Calculated properties

According to r²SCAN, GeMgO$_{3}$ ilmenite (-3% [0001] uniaxial strain, lateral dimensions fixed) has a static relative permittivity of 9.7. When unstrained GeMgO3 (Pbca) is measured, the static permittivity is 6.8 (polycrystal, microwave dielectric measurement). According to r²SCAN, alpha-Ga$_{2}$O$_{3}$ (space group R$\bar{3}$c) (+4.5% [1$\bar{1}$00] uniaxial strain, lateral dimensions fixed) has a static relative permittivity of 17.0. In the lab, Ga2O3 (alpha, corundum, R-3c) shows a static permittivity of 12.14 (film, in the basal plane, 300 K, infrared ellipsometry with LST relation). According to r²SCAN, AlPS$_{2}$SeTe (space group P1) ((2,2) superlattice) has a static relative permittivity of 8.3. According to r²SCAN, AgC$_{4}$GaN$_{4}$ (space group P$\bar{4}$3m) has a static relative permittivity of 3.2. At the GGA-PBEsol level, the rubidium thallium sulfide RbTlS (space group P3m1) shows a static relative permittivity of 9.9. According to GGA-PBEsol, the barium calcium telluride Ba$_{4}$CaTe$_{5}$ (space group I4/mmm) has a static relative permittivity of 16.3. At the GGA-PBEsol level, rock-salt CaO (biaxially strained by +1.6% in the (111) plane) shows a static relative permittivity of 16.9. Measurements on unstrained CaO (Fm-3m) find a static permittivity of 11.8 (283 K, at 2 MHz). At the r²SCAN level, TiHf2O6 (space group P-31m) (remark: doubtful: two programs disagree under PBEsol) shows a static relative permittivity of 218.2. At the GGA-PBEsol level, PbSe$_{2}$Te$_{2}$Zn$_{3}$ (space group Amm2) (remark: doubtful) shows a static relative permittivity of 17.9. According to GGA-PBEsol, Au$_{2}$GeHgS$_{2}$Te$_{2}$ (space group C2) (remark: doubtful) has a static relative permittivity of 16.6. At the GGA-PBEsol level, the cesium indium hydride CsInH$_{4}$ (space group F$\bar{4}$3m) shows a static relative permittivity of 5.9. At the GGA-PBEsol level, MgIn2S4 (space group P-42m) shows a static relative permittivity of 9.0. At the GGA-PBEsol level, ZnCdGa4O8 (space group C2/m) (remark: doubtful) shows a static relative permittivity of 13.3. According to GGA-PBEsol, the sodium bismuth titanium oxide NaBiTi$_{2}$O$_{6}$ (space group Pmm2) (remark: doubtful: it relaxed to a cell whose proportions differ from the given one's by over 8%) has a static relative permittivity of 35.5. Experiment gives Bi0.5Na0.5TiO3 (alloy, R3c) a static permittivity of 302.6 (ceramic, at 1 kHz). According to GGA-PBEsol, the yttrium indium gallium nitride YInGa$_{2}$N$_{4}$ (space group P3m1) (remark: doubtful) has a static relative permittivity of 13.0. According to GGA-PBEsol, the silver calcium tin sulfide Ag$_{2}$CaSnS$_{4}$ (space group I$\bar{4}$2m) (remark: doubtful) has a static relative permittivity of 9.7.